Task: estimate the LDA result for HgCdSSe (P6_3mc, no. 186).
Answer: mean atomic volume 26 Å^3/atom

Task: estimate the HSE06 result for Cu3Sn (I4/mmm, no. 139) (lattice parameters set to Cu3Ge values).
Answer: calculated band gap 0.0 eV
Experimentally, unstrained Cu3Sn (Cmcm) has a band gap of 0 eV (metallic, no gap).

Q: What does PET-OMat-S (machine-learned potential) give for Zn2CuAl (Cmmm, no. 65)?
A: The mean atomic volume is 14 Å^3/atom.

Task: estimate the r2SCAN result for Ga6PN3Sb2 (Cm, no. 8).
Answer: P–neighbour distance averaged over the 4 closest atoms 2.315 Å and N–neighbour distance averaged over the 4 closest atoms 2.071 Å

Q: What does Stillinger-Weber (force field) give for Cd5SSe3Te (R3m, no. 160) (pressure: 4 GPa)?
A: The lowest zone-centre optic mode frequency (negative when imaginary) is 38.91 cm^-1.

Task: estimate the HSE06 result for Hf2MgN (Cmcm, no. 63).
Answer: mean density of states in a window of roughly ±0.2 eV centred on E_F 0.374 states/eV per atom

Task: estimate the r2SCAN result for K2PtO2 (Cmc2_1, no. 36).
Answer: ε_s 8

Q: What does BEEF-vdW give for HfSiS4 (I4_1/amd, no. 141)?
A: The calculated band gap is 1.7 eV.

Task: estimate the r2SCAN result for MnInAl2 (I4/mmm, no. 139).
Answer: theoretical density 5.441 g/cm³, average nearest-neighbor distance 2.833 Å, lattice constant a 4.007 Å, lattice constant c 8.506 Å and ⟨d_NN⟩ (In site, 12-fold coordination) 2.892 Å

Task: estimate the HISS result for In2Al2P3As (Amm2, no. 38).
Answer: calculated band gap 2.3 eV

Task: estimate the HSE03 result for HfMoSi2C4 (P3m1) (+2% biaxial strain in the (0001) plane, other dimensions held).
Answer: strain energy 14.14 meV atom⁻¹ and direction-averaged in-plane stress σ_ip (positive for tension) 8.849 GPa

Q: What does r2SCAN give for HfTiVN3 (P3m1, no. 156) (+1.6% biaxial strain in (0001), no Poisson relaxation)?
A: The lowest zone-centre optic mode frequency (negative when imaginary) is 124.1 cm^-1.

Task: estimate the HSE06 result for Ti2MoRu (Fm-3m, no. 225).
Answer: E_form -0.4 eV per atom

Task: estimate the PBEsol result for CdBeSeTe (P3m1, no. 156).
Answer: mean atomic volume 25 Å^3/atom

Q: What does r2SCAN give for CsAgAlF6 (C2, no. 5) (remark: without LO-TO splitting)?
A: The maximum zone-center phonon frequency (no LO-TO splitting) is 616 cm^-1.

Task: estimate the SevenNet-l3i5 (machine-learned potential) result for Ba2CaRuS6 (I4/m, no. 87).
Answer: bulk modulus 53 GPa

Q: What does r²SCAN+D3(BJ) give for Ti3Zn2Ga (Cmmm, no. 65)?
A: The E_form is -0.4 eV per atom.

Q: What does N12 give for TiNiAl2 (Cmcm)?
A: The mean density of states in a window of roughly ±0.2 eV centred on E_F is 0.635 states/eV per atom.

Task: estimate the r2SCAN result for CaHgO2 (P63/mmc).
Answer: mean atomic volume 17 Å^3/atom

Q: What does DD-r²SCANH give for YSc4InN6 (P3m1, no. 156)?
A: The calculated minimum vertical band gap is 2.242 eV.

Task: estimate the PBEsol result for Ag2HgGeS4 (I-4, no. 82) (remark: without LO-TO splitting).
Answer: maximum zone-center phonon frequency (no LO-TO splitting) 351 cm^-1

Task: estimate the HSE06 result for SrVAsO6 (P312, no. 149).
Answer: lowest zone-centre optic mode frequency (negative when imaginary) -78.30 cm^-1

Task: estimate the evGW0@r²SCAN result for Ba2TeO (P4/mmm, no. 123).
Answer: calculated band gap 1.7 eV
Measurements on Ba2TeO (P4/nmm) find an optical gap of 3.0 eV (approximate value).

Q: What does r²SCAN+SOC give for Ta2WSiC4 (P3m1, no. 156) ((0001) biaxial strain, ε = -1.6%)?
A: The mean density of states in a window of roughly ±0.2 eV centred on E_F is 0.453 states/eV per atom, the strain energy is 7.468 meV atom⁻¹ and the direction-averaged in-plane stress σ_ip (positive for tension) is -5.940 GPa.

Q: What does PBEsol give for CoBiTe (Pmn2_1, no. 31)?
A: The E_form is -0.1 eV per atom.

Q: What does HSE06 give for MgBi4O8 (P-1) (-1% biaxial strain in the (001) plane)?
A: The lowest zone-centre optic mode frequency (negative when imaginary) is 21.17 cm^-1.

Task: estimate the PBEsol result for 1T-palladium diselenide (pressure: 10 GPa).
Answer: volume change -9.377 %

Task: estimate the optB88-vdW result for MgCd3SeTe3 (Pm, no. 6).
Answer: E_form -0.6 eV per atom

Q: What does HSE06 give for Zn2GeTe4 (I-42m, no. 121) (uniaxially strained by +1.5% along [100])?
A: The calculated band gap is 1.4 eV.

Q: What does MACE-MPA-0 (machine-learned potential) give for MnFe2In3 (Cmmm, no. 65)?
A: The mean atomic volume is 17 Å^3/atom.

Q: What does HSEsol give for ordered GaAs0.8Sb0.2 (R3m, no. 160)?
A: The calculated band gap is 0.3 eV.

Task: estimate the AM05 result for Hf2Nb2N3 (Imm2, no. 44).
Answer: mean density of states in a window of roughly ±0.2 eV centred on E_F 0.403 states/eV per atom